Calculated properties

Q: What does DFT-HSE06 give for Ge2Mn2U (space group I4/mmm)?
A: The average DOS within approximately ±0.2 eV of the Fermi level is 0.317 states/eV per atom, the spin polarisation in the vicinity of the Fermi level is -5.59 % and the maximum local spin moment is 4.090 μ_B.

Q: What does DFT-HSE06 give for Mg2S2SeZn (space group I4mm)?
A: The onset of the high-absorption region (α ≥ 10/μm) is 4.041 eV, the optical reflectance for 589 nm light is 20.05 %, the n at 589 nm is 2.621, the imaginary refractive index (589 nm) is 0.000, the n at 193 nm is 3.203 and the imaginary refractive index (193 nm) is 1.945.

Task: estimate the PET-OMat-S (machine-learned potential) result for Os5Ir (space group Amm2).
Answer: bulk elastic modulus 373 GPa

Task: estimate the DFT-PBEsol result for ordered K2Na0.5Li0.5BP2 (space group Cm) (at 3 GPa).
Answer: onset of the high-absorption region (α ≥ 10/μm) 2.272 eV, optical reflectance for 589 nm light 29.03 %, n at 589 nm 3.328, imaginary refractive index (589 nm) 0.162, n at 193 nm 1.804 and imaginary refractive index (193 nm) 1.578

Q: What does DFT-r2SCAN give for Co3MoW2 (space group Pmm2) (at 1.5 GPa)?
A: The average DOS within approximately ±0.2 eV of the Fermi level is 1.076 states/eV per atom.

Q: What does HSEsol give for CoCuNiW (space group Pmmm)?
A: The volume is 11.6 Å³/atom.

Q: What does DFT-r2SCAN give for Ca3Fe2O5I2 (space group I4/mmm)?
A: The volume is 17.7 Å³/atom.

Q: What does DFT-r2SCAN give for CaCoMoO6Sr (space group P4/n)?
A: The formation enthalpy is -2.53 eV/atom.

Q: What does DFT-HSE06 give for ReS4Sn (space group C2/m) (at 2 GPa)?
A: The magnetic moment per atom is 0.28 μB/atom.

Task: estimate the DFT-r2SCAN result for CoFe2Ni (space group P4/mmm).
Answer: magnetic moment per atom 2.11 μB/atom

Experiment gives C48H26N20 (P-1) at ambient pressure a volume of 10.90 Å³/atom (200 K, diffraction).
Task: estimate the rVV10 result for C48H26N20 (space group P-1) (at 3 GPa).
Answer: volume 9.3 Å³/atom

Task: estimate the DFT-r2SCAN result for AgAl4CoRh2 (space group R-3m).
Answer: volume 13.5 Å³/atom

In experiments on UGeS (P4/nmm), the volume is 20.11 Å³/atom (diffraction).
Task: estimate the HSEsol result for UGeS (space group P4/nmm).
Answer: volume 20.0 Å³/atom

Q: What does MACE-MPA-0 (machine-learned potential) give for MgSc2Te4 (space group Ama2)?
A: The formation enthalpy is -0.93 eV/atom.

Task: estimate the r2SCAN+rVV10 result for Mo2Te8TiW (space group Imm2).
Answer: largest Mo–ligand distance in the first coordination shell 2.736 angstrom

Q: What does DD-r2SCANH give for CCsN (space group Pmmn)?
A: The calculated band-gap energy is 9.18 eV.

Q: What does HISS+SOC give for AgF5Mg2 (space group Cmcm) (+2% biaxial strain in the (001) plane)?
A: The volume is 12.9 Å³/atom.

Q: What does DFT-r2SCAN give for Co6Ir3MoNb2 (space group Pmmm) (+2.4% biaxial strain in the (001) plane)?
A: The calculated band-gap energy is 0.00 eV.

Task: estimate the HSE06+BSE result for C2H4O2SSe (space group Pc).
Answer: lowest direct exciton binding energy 1.975 eV and BSE refractive index at 589 nm 1.878

When Cl2Cu (C2/m) is measured, the ordered moment is 0.5 μB (for Cu, at 2 K, by neutron diffraction, on a powder).
Task: estimate the MN15 result for Cl2Cu (space group P21/c).
Answer: maximum local spin moment 0.587 μ_B

Task: estimate the DFT-HSE06 result for Cd5Mg2Te7 (space group R3m) (+2.25% biaxial strain in the (0001) plane).
Answer: unit-cell edge length a 4.726 angstrom, c-axis lattice parameter 77.74 angstrom, crystallographic density D_x 4.981 g/cc, mean NN distance 2.834 angstrom, shortest Cd nearest-neighbour distance 2.847 angstrom and largest Cd–ligand distance in the first coordination shell 2.872 angstrom

Task: estimate the DFT-r2SCAN result for ordered Ga0.375Al0.625N (space group Pm) (Pm order with 50% unlike pairs).
Answer: volume 10.8 Å³/atom

Task: estimate the WC result for Y2ScAlO6 (space group C2/m).
Answer: harmonic average of the effective mass of holes over crystal directions 1.034 m_e

Task: estimate the TPSS result for Ti3Pd3GeSi2 (space group Imm2).
Answer: formation enthalpy -0.59 eV/atom